Within PBE+D3, zinc-blende MgSe [F-43m] is found to have a volume of 26.5 Å³ per atom. Within DFT (PBE), MoCoSi [F-43m] is found to have a volume of 14.2 Å³ per atom. Within PET-MAD-S 1.6+D3(BJ) (machine-learned potential), ordered In0.5Ga0.5S0.5Se0.5 [R3m] is found to have a volume of 25.2 Å³ per atom. Experiment gives CeCo2Si2 (I4/mmm) a volume of 15.34 Å³/atom (diffraction). Within DFT (PBEsol), CeCo2Si2 [I4/mmm] is found to have a volume of 14.7 Å³ per atom. Within DFT (PBEsol), Cs2PbCdBr5Cl [Pmmm] is found to have a volume of 36.2 Å³ per atom. TiMoN [I-4m2] was studied in DFT (PBE), where its volume equals 12.1 Å³ per atom. Within PET-MAD-S 1.6 (machine-learned potential), WAlBi [I4mm] is found to have a volume of 18.7 Å³ per atom. InGa5Se6 [Cm] was studied in r2SCAN+D3(BJ), where its volume equals 25.3 Å³ per atom. Within PBE+D3(BJ), ordered Cd0.25Zn0.75S0.75Te0.25 [Pmm2] is found to have a volume of 23.1 Å³ per atom. In the lab, In2O3 (R-3c) shows a volume of 12.61 Å³/atom (diffraction). Within CHGNet 0.3.0+D3(BJ) (machine-learned potential), corundum-type In2O3 [R-3c] is found to have a volume of 13.0 Å³ per atom. Within PBE+D3(BJ), ordered Mg0.5Cd0.5Sn0.5Ge0.5O3 [R3] is found to have a volume of 11.2 Å³ per atom. CuSnS2 [P4mm] was studied in rev-vdW-DF2, where its volume equals 20.2 Å³ per atom. ordered Ca0.5Ba0.5Hf0.5Zr0.5O3 [Pm] was studied in DFT (r2SCAN), where its volume equals 14.1 Å³ per atom. Within PET-OMat-S (machine-learned potential), InGaBP3 [P3m1] is found to have a volume of 19.4 Å³ per atom. Experiment gives GeO2 (P3221) a volume of 13.54 Å³/atom (298 K, diffraction). α-quartz germanium dioxide was studied in MACE-MPA-0 (machine-learned potential), where its volume equals 14.4 Å³ per atom. Within DFT (PBE), ordered Hf0.5Zr0.5AlN2 [P2/m] is found to have a volume of 10.5 Å³ per atom.